Computed values

We ran HSE06+D3 on zircon-type HoVO4 and found that its a-axis length is 7.037 Å and its unit-cell edge length c is 6.205 Å. In the lab, it shows a = 7.121, c = 6.293 Å.

When spinel HgIn2S4 (r²SCAN-relaxed geometry) is calculated with G₀W₀@r²SCAN, the theoretical minimum vertical gap between the valence and conduction bands is 1.74 eV. Experimentally, it has a smallest direct gap of 1.75 eV (optical reflection).

When KAg11V4O16 (Pbca) is calculated with PBE+D3, the heat of formation is -1.17 eV atom⁻¹.

We ran r2SCAN meta-GGA on CsCu2I3 (Cmcm) and found that its heat of formation is -0.74 eV atom⁻¹.

When ZnMn2O4 (I41/amd) is calculated with DFT (PBE) (remark: in its own antiferromagnetic order), the magnetic moment per atom is 0.00 μB/atom.

When NaCl-type SrS is calculated with r²SCANh, the heat of formation is -2.50 eV atom⁻¹. When it is measured, the formation enthalpy is -108.1 kcal/mol, or -2.344 eV/atom (NaCl type).

We ran optB88-vdW on CeSn3 (Pm-3m) and found that its bulk elastic modulus is 58 GPa. In the lab, it shows a bulk modulus of 55 GPa.

We ran PBEsol, Reuss's bound at 300 K, on the crystal relaxed again in that on Ti3GeC2 (P63/mmc) and found that its bulk elastic modulus is 182 GPa. When it is measured, the bulk modulus is 169 GPa (sound velocities).

We ran r2SCAN meta-GGA on MnP-type RhGe and found that its a-axis length is 5.654 Å, its lattice parameter b is 3.334 Å and its unit-cell edge length c is 6.412 Å. Experimentally, it has a = 5.704, b = 3.215, c = 6.504 Å (orthorhombic MnP-type, Pnma setting, single crystal X-ray diffraction, on the paper's own axes).

We ran optB86b-vdW on GdAlO3 perovskite (Pnma) and found that its atomic volume is 10.4 Å³/atom. In experiments on it, the volume is 10.38 Å³/atom (295 K, diffraction).

When K2CrO4 (Pnma) is calculated with LAK, the a-axis length is 7.589 Å, the lattice parameter b is 5.837 Å and the unit-cell edge length c is 10.291 Å. Experimentally, K2CrO4 (Pnma) has a = 5.92 Å (oP28, on the paper's own axes).

We ran r²SCAN+rVV10 on Na2CdGe2S6 (Cc) and found that its heat of formation is -0.81 eV atom⁻¹.